First-principles data

Within isotropic Eliashberg theory in PBEsol, LuBC (space group Cmcm, #63) is found to have a superconducting Tc within the isotropic approximation to Eliashberg theory of 0.0 K. Within r2SCAN+rVV10, RaAsS3 (space group C2/m, #12) is found to have a mean atomic volume of 28.0 Å3/atom. Within r2SCAN meta-GGA, rocksalt yttrium monoarsenide is found to have a formation enthalpy of -1.82 eV/atom. Experiment gives it a formation enthalpy of -324 kJ/mol (298 K, thermochemical tables). Ruddlesden-Popper distrontium titanate (space group I4/mmm, #139) was studied in HSE06 hybrid DFT, where its formation enthalpy equals -3.16 eV/atom. Experimentally, Sr2TiO4 (I4/mmm) has a formation enthalpy of -2287.4 kJ/mol (298 K). Within DFT (PBE), CsK4Bi2I (space group P4/mmm, #123) is found to have a theoretical density of 3.31 g/cm³, an E_hull (compound itself excluded from the hull) of 120 meV/atom, an atomization energy per atom of 1.88 eV/atom and a DOS(EF) of 0.40 per eV per atom. Within r2SCAN meta-GGA, NaRh2NbO6 (space group C2/m, #12) is found to have a theoretical density of 5.17 g/cm³, an E_hull (compound itself excluded from the hull) of 120 meV/atom and an atomization energy per atom of 5.24 eV/atom. Within phonons alone in r2SCAN, at 300 K, LiPt2Zn (space group P4/mmm, #123) is found to have a mean free path of conduction electrons at 300 K with the r2SCAN meta-GGA of 32.0 nm. CsRh2P2 (space group I4/mmm) was studied in r2SCAN+rVV10, where its calculated VBM–CBM gap equals 0.00 eV.